Computed values

At the DFT (PBEsol) level, ScGaN2 (space group R-3m) (-1.5% axial strain in the [11-20] direction) shows a c-axis lattice parameter of 14.81 Å, a crystal density of 5.785 g/cm^3, an average distance from each atom to its closest neighbor of 2.140 Å, a shortest Ga–neighbor distance in the first coordination shell of 2.123 Å, a first-shell Ga bond distance (max.) of 2.191 Å and a strain averaged over the two transverse directions of 0.456 %.
At the DFT-LDA level, Ge3Si7 (space group Cm) (+2% biaxial strain in the (100) plane, other dimensions held) shows a harmonic mean of the directional hole effective masses of 0.153 m0.
At the AM05 level, a sheet of NbSSe (+1.5% biaxial strain in its plane) shows a vacuum work function of 5.72 eV.
At the SevenNet-l3i5 (machine-learned potential) level, SiO2 (space group I-4m2) shows an E_f of -2.77 eV/atom. In experiments on SiO2 (alpha, P3121), the formation enthalpy is -910.94 kJ/mol (298 K).
According to DFT (r2SCAN), CoAgRu2 (space group P6/mmm) has a D(E) averaged from about 0.4 eV below to about 0.4 eV above E_F of 0.781 states/eV per atom, a spin polarisation near the Fermi level of -49.35 % and a largest single-site spin moment (m_max) of 2.494 μ_B.
At the PET-OMAD-S (machine-learned potential) level, Ti2Pt2SiGe (space group P-4m2) (-2.4% axial strain in the [100] direction) shows a lowest optical-branch frequency at the BZ center (negative for an imaginary mode) of 104.8 cm^-1.
According to PET-OMAD-S (machine-learned potential), ZrCoBi (space group F-43m) (-1.5% uniaxial strain along [110]) has a mean atomic volume of 19.2 Å^3/atom.
At the DFT (PBE) level, HfVMn (space group Imma) (-2% axial strain in the [001] direction) shows an a-axis length of 5.067 Å, a lattice constant b of 5.178 Å, a c-axis lattice parameter of 6.914 Å, a crystal density of 10.41 g/cm^3, an average distance from each atom to its closest neighbor of 2.623 Å and a shortest Hf–neighbor distance in the first coordination shell of 2.861 Å.
According to DFT (r2SCAN), B2 CsH has a computed direct band gap of 3.177 eV. In the lab, CsH (Fm-3m) shows a band gap of 4.4 eV (at zero pressure).
At the DFT (PBEsol) level, LaHfCoAu (space group Amm2) shows an E_f of -0.29 eV/atom.
At the DFT (PBEsol) level, Co2Ni3Si10 (space group R-3m) (+0.8% equibiaxial strain in (0001)) shows a D(E) averaged from about 0.4 eV below to about 0.4 eV above E_F of 0.227 states/eV per atom, an elastic strain energy of 1.683 meV/atom and an average of the two in-plane principal stresses (tension taken as positive) of 2.622 GPa.
At the DFT-LDA level, simple cubic Bi (space group Pm-3m) (initial symmetry P21/m) shows a computed energy gap of 0.00 eV. Measurements on Bi (phase not stated) find a band gap of 0.8 eV (monolayer, planar honeycomb bonded to SiC(0001), topologically nontrivial gap).
At the DFT (PBE) level, TaNiAl2 (space group I-4m2) (-1.5% axial strain in the [001] direction) shows a strain averaged over the two transverse directions of 0.489 %.
At the AM05 level, HfTa2Nb2C5 (space group P-1) (chemically ordered, C2/m) shows a D(E) averaged from about 0.4 eV below to about 0.4 eV above E_F of 0.312 states/eV per atom.
At the DFT (PBEsol) level, trigonal Cs3Bi2Br9 (remark: without LO-TO splitting) shows an ω_max(Γ) of 188 cm^-1. Measurements on it find a highest zone-centre phonon of 191.1 cm⁻¹ (powder, 295 K, Raman scattering).
According to LAK, Ti2PtSe2Te4 (space group P3m1) has a D(E) averaged from about 0.2 eV below to about 0.2 eV above E_F of 0.396 states/eV per atom.
According to DFT (PBE), a 2D sheet of Ge2SSe (biaxial strain ε_∥ = -1.2%) has an ionization energy of 4.49 eV.
At the DFT-LDA level, Si7C (space group Amm2) (-3.6% biaxial strain in the (001) plane, other dimensions held) shows a D(E) averaged from about 0.2 eV below to about 0.2 eV above E_F of 0.120 states/eV per atom.
According to PBE+D3, Ga2AlAs2P (space group I-4m2) has a conduction-band effective mass of 0.07 m0.
According to DFT (PBEsol), α-LiH2N (space group I-4) (-3% biaxial strain in the (110) plane) (remark: doubtful) has a harmonic mean of the directional hole effective masses of 4.126 m0.
According to DFT (PBEsol), 2H-WTe2 has a computed energy gap of 0.77 eV. As measured, WTe2 (1T' monolayer, Pmn21) has a band gap of 0.06 eV (monolayer, film, ARPES).
According to DFT (PBE), ScGa2AlO6 (space group Cm) (remark: doubtful) has a harmonic mean of the directional hole effective masses of 3.594 m0.
According to PW91+U, Ag2CoSnO4 (space group C2/m) ((110)-layered antiferromagnetic order) has a total magnetic moment per atom of 0.00 Bohr magnetons per atom.
According to PBE0@PBE, Pb2CdAs2 (space group Cmc21) (shear strain of +3% between the [100] and [001] directions) has a computed direct band gap of 1.277 eV.
At the DFT (r2SCAN) level, ZrTi2N3 (space group C2/m) (-1.2% biaxial strain in the (010) plane) shows a computed energy gap of 0.00 eV.
According to DFT-LDA, Bi6Te5Se (space group P3m1) (-1% uniaxial strain along [1-100]) has a mean atomic volume of 32.2 Å^3/atom.
According to DFT-LDA, SnPb3Si (space group R3m) has a D(E) averaged from about 0.2 eV below to about 0.2 eV above E_F of 0.196 states/eV per atom.
According to GW (G0W0 from PBE), rutile MgF2 has a computed energy gap of 11.05 eV. Experiment gives it a band gap of 12.0 eV.
According to DFT (PBE), Sr2ZrHfO6 (space group I4/m) (remark: doubtful: it includes the strain energy of another functional's geometry) has a ΔE relative to Amm2 of -32.75 meV/atom.
According to PBE+D3(BJ), Mo3ReS5Se3 (space group Pm) (-1% axial strain in the [010] direction) has a first-shell Re bond distance (max.) of 2.511 Å and a strain averaged over the two transverse directions of 0.238 %.
According to DFT (PBEsol), ZrSi2O6 (space group C222) has an E_f of -2.95 eV/atom.
At the SevenNet-l3i5+D3(BJ) (machine-learned potential) level, Li2TaNbO6 (space group C2) (+3.6% axial strain in the [010] direction) shows a mean atomic volume of 12.2 Å^3/atom.